{"formula": "triclinic lanthanum orthotellurate (La2TeO6)", "sg": "P1", "xc": "r2SCAN", "cell volume per atom [A^3/atom]": 15.3}
{"formula": "rhombohedral Sr6Mg2Sb2Te5", "sg": "R-3m", "xc": "r2SCAN+rVV10", "cell volume per atom [A^3/atom]": 34.9}
{"formula": "orthorhombic cobalt ditelluride", "xc": "r2SCAN+rVV10", "cell volume per atom [A^3/atom]": 22.0, "observed": "volume 21.60 Å³/atom (diffraction)"}
{"formula": "AgCO2", "sg": "P21/c", "xc": "r2SCAN", "cell volume per atom [A^3/atom]": 12.2, "observed": "volume 12.44 Å³/atom (300 K, diffraction)"}
{"formula": "tetragonal AcNiIrGa2", "sg": "P4/nmm", "xc": "LDA", "cell volume per atom [A^3/atom]": 17.9}
{"formula": "rhombohedral Al8B4C3", "sg": "R-3c", "xc": "r2SCAN", "cell volume per atom [A^3/atom]": 11.4}
{"formula": "AgIrO3", "sg": "F-43m", "xc": "r2SCAN", "cell volume per atom [A^3/atom]": 12.8}
{"formula": "tetragonal silver tungsten sulfide (Ag2WS4)", "sg": "I-42m", "xc": "HSE06+D3", "cell volume per atom [A^3/atom]": 22.9}
{"formula": "tetragonal Ge7OsSi8S32", "sg": "P-4", "xc": "r2SCANh", "cell volume per atom [A^3/atom]": 23.2}
{"formula": "Ni3Sn", "sg": "Pmmn", "xc": "r2SCAN", "cell volume per atom [A^3/atom]": 12.5, "observed": "Ni3Sn (Fm-3m): volume 13.37 Å³/atom (diffraction)"}
{"formula": "triclinic Y2Ni2O7", "sg": "P-1", "xc": "r2SCAN", "cell volume per atom [A^3/atom]": 13.3}
{"formula": "triclinic Ca4PrTb3Al4Te16", "sg": "P1", "xc": "r2SCAN+rVV10", "cell volume per atom [A^3/atom]": 35.4}